Computed values

According to LMBJ, ScGaN2 (P4mm) has a theoretical band gap of 1.54 eV. According to DFT-LDA, trigonal barium disilicide (-1.6% uniaxial strain parallel to [11-20]) has a volume of 23.9 Å³ per atom. In experiments on unstrained BaSi2 (P-3m1), the volume is 25.20 Å³/atom (diffraction). At the HSE level, lanthanum dititanate (C2/m) shows a theoretical smallest direct gap of 5.776 eV. Measurements on La2Ti2O7 (monoclinic perovskite, P21) find a band gap of 3.8 eV. According to r²SCAN, CsLiTe (Pnma) (remark: without LO-TO splitting) has a highest zone-center phonon frequency of 375 cm⁻¹. According to optB88-vdW, MgHfNiPd (Cmm2) (remark: doubtful: it includes the strain energy of another functional's geometry) has a formation energy of -0.55 eV per atom. At the PET-OMat-S (machine-learned potential) level, V3Mo3Sb2 (R32) shows a lowest optical phonon at the zone centre (negative if imaginary) of 116.5 cm⁻¹. According to PET-MAD-S 1.6 (machine-learned potential), Pd6Ag2B (Fm-3m) has a lowest optical phonon at the zone centre (negative if imaginary) of 83.29 cm⁻¹. According to rVV10, Sn2STe3 (P-3m1) (in the unit cell of Mo2STe3) (remark: without LO-TO splitting) has a highest zone-center phonon frequency of 344 cm⁻¹. At the r2SCAN+D3(BJ) level, HfV2S3Se3 (P3m1) shows a density of states within about 0.2 eV of the Fermi level of 0.389 states/eV per atom, a spin polarisation near the Fermi level of 81.13 % and a largest spin moment on one atom of 1.306 μB. At the r²SCAN level, RhInO4 (P2_1/c) (remark: without LO-TO splitting) shows a highest zone-center phonon frequency of 692 cm⁻¹. According to r2SCAN+D3(BJ), HfZrS4 (C2/m) has a shortest distance from S to its first shell of neighbours of 2.534 Å and a longest distance from S to its first shell of neighbours of 2.563 Å. According to r²SCAN, ScMnPb (P6_3/mmc) (remark: without LO-TO splitting) has a highest zone-center phonon frequency of 198 cm⁻¹. According to rev-vdW-DF2, SrCaRu2Si2 (P4mm) has a theoretical band gap of 0.00 eV. According to PET-MAD-S 1.6 (machine-learned potential), HfTiPd2Cu2Al2 (P-4m2) has a formation energy of -0.59 eV per atom. According to optB88-vdW, LiZr3 (Cmcm) has a formation energy of 0.17 eV per atom. According to SevenNet-0 (machine-learned potential), Hf2V2C3 (I4/mmm) has a bulk modulus of 199 GPa.